Compound, Symmetry, Functional, Energy of formation [eV/atom], lab value
rock-salt PbTe, Fm-3m, rev-vdW-DF2, -0.39, "formation enthalpy -0.358 eV/atom (NaCl type, 298 K)"
B1 CdO, -, r2SCAN, -1.26, "formation enthalpy -60.86 kcal/mol (cubic, 298 K)"
monoclinic Tl2Te3, C2/c, r2SCAN, -0.23, "formation enthalpy -90.2 kJ/mol (at 298 K, by electromotive force measurements)"
orthorhombic YAuAl, Pnma, r2SCAN, -0.89, -
tetragonal Ca4Hg3Bi, I4/mmm, r2SCAN, -0.72, -
monoclinic BeGeAsP, Cc, HSE06, -0.29, -
monoclinic TiSn9O20, C2/m, r2SCAN, -2.00, -
tetragonal Ca4InO5, I4/m, r2SCAN+rVV10, -2.83, -